Sr2PbRuO6 (I4/m, tetragonal); DFT (PBE); density: 6.642 g/cm³; mean distance to the nearest neighbour: 2.131 Å; lattice constant a: 5.797 Å; lattice constant c: 8.621 Å; mean distance from the Pb site to its 6 nearest neighbours: 2.321 Å
zincblende GaSb (F-43m, cubic), +0.8% uniaxial strain along [001]; DFT (PBEsol); energy relative to the unstrained cell: 0.292 meV/atom; uniaxial stress, positive in tension: 0.460 GPa
Hf2ZrTiO8 (Pmm2, orthorhombic), at 3 GPa; DFT (PBEsol); computed band gap: 2.7 eV
Ga3AlAsP2Sb (Pmm2, orthorhombic); DFT (PBEsol); volume: 23 Å³/atom
PbMg5SeTe5 (P3m1, trigonal); MACE-MPA-0 (machine-learned potential); volume: 35 Å³/atom
WS2 (P63/mmc, hexagonal); GLLB-SC; computed smallest direct gap: 2.179 eV [lab value: smallest direct gap 1.97 eV (spectroscopic ellipsometry)]
NiCu3Al4 (P4/mmm, tetragonal); DFT (PBEsol); computed band gap: 0.0 eV
LaSc2S4Br (P4/mmm, tetragonal), +3% shear strain between [001] and [100]; DFT (PBEsol); lowest optical phonon at the zone centre (negative if imaginary): 18.68 cm⁻¹
HfS2, sheet, +4% uniaxial strain along a shortest lattice vector; DFT (PBE); energy relative to the unstrained cell: 13.38 meV/atom; uniaxial stress, positive in tension: 2.777 N/m
rutile TiO2 (P42/mnm), +1.2% biaxial strain in the (001) plane; DFT (PBEsol) (remark: without LO-TO splitting); highest zone-center phonon: 772 cm-1 [lab value: unstrained TiO2 (rutile, P42/mnm): highest zone-centre phonon 826 cm⁻¹ (single crystal, B2g mode)]
VS2 (P-3m1), on the lattice of HfS2; DFT (PBEsol); magnetic moment: 0.3 μB/atom
ZrHfN2 (P4/mmm); DFT (PBE); volume: 12 Å³/atom
ZrPbSi2O8 (Pmmm, orthorhombic); DFT (PBE) (remark: doubtful: the gap is so narrow that the bands may be inverted); electron effective mass: 0.24 m_e
MgTe (Fm-3m, cubic); DFT (r2SCAN) (remark: without LO-TO splitting); highest zone-center phonon: 144 cm-1 [lab value: MgTe (phase not stated): zone-centre TO phonon 235 cm⁻¹ (300 K, Raman spectroscopy)]
NiCoSi4 (R-3m, rhombohedral), at 16 GPa; LAK; volume: 12 Å³/atom
MoCo2Al (Fm-3m, cubic), -3% uniaxial strain along [001]; DFT-LDA; density: 8.377 g/cm³; mean distance to the nearest neighbour: 2.495 Å; shortest distance from Al to its first shell of neighbours: 2.495 Å; longest distance from Al to its first shell of neighbours: 2.495 Å; mean transverse strain: 1.422 %